Calculated properties

compound & space group & system & functional & remark & result & experimental value \\
\hline
TiNb4CN4 & R3m & same cell size and shape as Nb4CrCN4 & optB86b-vdW & - & density of states within about 0.2 eV of the Fermi level 0.470 states/eV per atom & - \\
tetragonal bismuth oxybromide & P4/nmm & uniaxially strained by -0.75% along [100] & HSE03 & - & calculated band gap 2.8 eV & unstrained BiOBr (P4/nmm): band gap = 2.83 eV (powder, diffuse reflectance) \\
Al6CuAuHf4 & C2/m & +1% equibiaxial strain in (001) & LDA & - & density of states within about 0.4 eV of the Fermi level 0.656 states/eV per atom & - \\
PbHg2P2 & P-4m2 & - & LDA & without LO-TO splitting & top optical phonon 239 cm-1 & - \\